Crystal, Space group, Case, Theory, Remark, Result, experiment
Sc6IrO12, R-3, "neutral O vacancy (3-fold site), 38-atom cell", HSE06, -, calculated width of the largest electronic gap close to EF 1.776 eV; calculated HOMO-LUMO gap 1.776 eV; total spin magnetic moment of the cell 4 Bohr magnetons; highest spin moment of any atom 1.052 Bohr magnetons, -
TlMo2O2Cl7, P-1, "neutral O vacancy (site 1 of 2), 24-atom cell", CAM-B3LYP, doubtful, calculated width of the largest electronic gap close to EF 5.059 eV; calculated HOMO-LUMO gap 5.059 eV; total spin magnetic moment of the cell 4 Bohr magnetons; highest spin moment of any atom 2.448 Bohr magnetons, -
β-ZnP2, #14, "Br_Zn defect (site 1 of 2), 1 in 16", PBEsol+D3(BJ), -, calculated width of the largest electronic gap close to EF 0.794 eV; calculated HOMO-LUMO gap 0.000 eV, "undoped ZnP2 (black modification (type 2), P21/c): band gap 1.6 eV (single crystal, 2 K, from D exciton series, E perpendicular to c)"
OsRuP4, #10, -, r2SCAN, -, calculated width of the largest electronic gap close to EF 0.743 eV; calculated HOMO-LUMO gap 0.743 eV, -
Cu2CdSiS4, Pmn21, -, HSE06, -, calculated width of the largest electronic gap close to EF 2.337 eV; calculated HOMO-LUMO gap 2.337 eV, band gap 2.45 eV (orthorhombic)
Na2CdPbO4, #10, "V_Na⁰ defect (site 1 of 2), 32-atom cell", LC-ωPBE, doubtful, calculated width of the largest electronic gap close to EF 4.222 eV, -
alpha-PbO2-type SnO2, #60, "Mn_Sn defect, 25% Mn", r2SCAN+rVV10, -, calculated width of the largest electronic gap close to EF 1.861 eV; calculated HOMO-LUMO gap 1.861 eV, "SnO2 (Pbcn): band gap 3.74 eV (film, optical transmission)"
c-Hf3N4, -, "Mn_Hf defect, 8.33% Mn", DSH, "doubtful: the moment doesn't fit the electron count, so bands are partly filled on this k-mesh", calculated width of the largest electronic gap close to EF 0.217 eV; calculated HOMO-LUMO gap 0.000 eV; total spin magnetic moment of the cell 3.75 Bohr magnetons; highest spin moment of any atom 4.036 Bohr magnetons, "undoped Hf3N4 (cubic Th3P4 type, I-43d): band gap 1.8 eV (nearly direct; spectroscopy combined with theory, soft X-ray spectroscopy)"
CdSnO3, #62, "Ge_Sn defect, 1 in 8", PBEsol, -, calculated width of the largest electronic gap close to EF 0.852 eV; calculated HOMO-LUMO gap 0.852 eV, undoped CdSnO3 (Pnma): band gap 3.0 eV (powder)
elpasolite Rb2NaInF6, -, "Li_i⁰ defect, 30-atom cell", PBEsol, -, calculated width of the largest electronic gap close to EF 4.577 eV; calculated HOMO-LUMO gap 0.000 eV, -
ordered ReS0.5Se1.5, #2, "Br_Se defect (site 2 of 3), 1 in 18", HSE06+D3(BJ), -, calculated width of the largest electronic gap close to EF 1.462 eV; calculated HOMO-LUMO gap 0.000 eV, -
Cs4AuHCl2, #10, "Se_Cl defect (site 1 of 2), 1 in 8", LDA, -, calculated width of the largest electronic gap close to EF 2.050 eV; calculated HOMO-LUMO gap 0.000 eV, -
MgCd5HgTe7, #1, "Mg_Cd⁰ defect (site 2 of 5), 28-atom cell", HISS, -, calculated width of the largest electronic gap close to EF 1.861 eV; calculated HOMO-LUMO gap 1.861 eV, -
BaLaNO, Pmc21, "neutral Ba vacancy, 32-atom cell", r2SCAN+D3(BJ)-ATM, doubtful: it relaxed to a cell whose proportions differ from the given one's by over 8%, calculated width of the largest electronic gap close to EF 1.346 eV; calculated HOMO-LUMO gap 0.164 eV, -
ε-InSe, -, "Zn_Se defect (site 1 of 2), 1 in 16", HSE06+D3(BJ), -, calculated width of the largest electronic gap close to EF 0.299 eV; calculated HOMO-LUMO gap 0.000 eV, "undoped InSe (P-6m2): band gap 1.31 eV (4 K, near-band-edge photoluminescence peak)"
KCdFCl2, #11, "V_K⁰ defect, 30-atom cell", HISS, "doubtful: the k-mesh, or the interpolation on it, may be too coarse", calculated width of the largest electronic gap close to EF 5.755 eV; calculated HOMO-LUMO gap 0.175 eV; highest spin moment of any atom 0.435 Bohr magnetons, -
NaCl-type KH, -, -, HSE06@PBE, -, calculated width of the largest electronic gap close to EF 4.490 eV; calculated HOMO-LUMO gap 4.490 eV, -
delafossite LaCuO2, -, -, GW (G₀W₀@PBEsol), -, calculated width of the largest electronic gap close to EF 3.435 eV; calculated HOMO-LUMO gap 3.435 eV, -
Ga3Al4As7, #44, "As_Al⁰ defect (site 1 of 2), 28-atom cell", r2SCAN, -, calculated width of the largest electronic gap close to EF 0.508 eV; calculated HOMO-LUMO gap 0.508 eV, -
Pb3CdSSe3, #1, -, HSE06, -, calculated width of the largest electronic gap close to EF 1.244 eV; calculated HOMO-LUMO gap 1.244 eV, -
Cs4HF3, #221, "V_H⁰ defect, 32-atom cell", HSE06, -, calculated width of the largest electronic gap close to EF 2.559 eV; calculated HOMO-LUMO gap 0.775 eV; total spin magnetic moment of the cell 1 Bohr magnetons; highest spin moment of any atom 0.025 Bohr magnetons, -
MoTlOCl4, -, sheet, r2SCAN, -, calculated width of the largest electronic gap close to EF 1.129 eV; calculated HOMO-LUMO gap 1.129 eV, -
RbCl3, #2, -, optB86b-vdW, -, calculated width of the largest electronic gap close to EF 2.612 eV; calculated HOMO-LUMO gap 2.612 eV, -
SrIn2N2, #194, "V_In⁰ defect, 40-atom cell", HLE17, "doubtful: the moment doesn't fit the electron count, so bands are partly filled on this k-mesh", calculated width of the largest electronic gap close to EF 0.254 eV; calculated HOMO-LUMO gap 0.000 eV, -
scheelite-type SrMoO4, #88, "Cr_Mo defect, 1 in 4", PBEsol, -, calculated width of the largest electronic gap close to EF 2.789 eV; calculated HOMO-LUMO gap 2.789 eV, -
HfSSe, -, "V_S⁰ defect in a sheet, 36-atom cell", HSE06, "doubtful: the k-mesh, or the interpolation on it, may be too coarse", calculated width of the largest electronic gap close to EF 1.510 eV, -
BaGa2Se4, #66, "I_Se defect (site 1 of 2), 1 in 16", PBEsol+D3, -, calculated width of the largest electronic gap close to EF 1.636 eV; calculated HOMO-LUMO gap 0.000 eV, -
Cs2Sr2AsBi, #99, "V_As⁰ defect, 24-atom cell", HISS, -, calculated width of the largest electronic gap close to EF 0.815 eV; total spin magnetic moment of the cell 1 Bohr magnetons; highest spin moment of any atom 0.052 Bohr magnetons, -
CsKZnSn, #40, -, r2SCAN, -, calculated width of the largest electronic gap close to EF 0.818 eV; calculated HOMO-LUMO gap 0.818 eV, -
ordered ZnS0.5Se0.5, #26, "Al_Zn defect (site 3 of 4), 1 in 16", HSE06, -, calculated width of the largest electronic gap close to EF 2.510 eV; calculated HOMO-LUMO gap 0.000 eV, -
K2PdTe2, #12, "He_i⁰ defect, 35-atom cell", r2SCAN+D3(BJ), -, calculated width of the largest electronic gap close to EF 0.628 eV; calculated HOMO-LUMO gap 0.628 eV, -
InGa6P3As4, #160, "V_Ga⁰ defect (site 3 of 6), 42-atom cell", r2SCAN, -, calculated width of the largest electronic gap close to EF 0.666 eV; calculated HOMO-LUMO gap 0.000 eV, -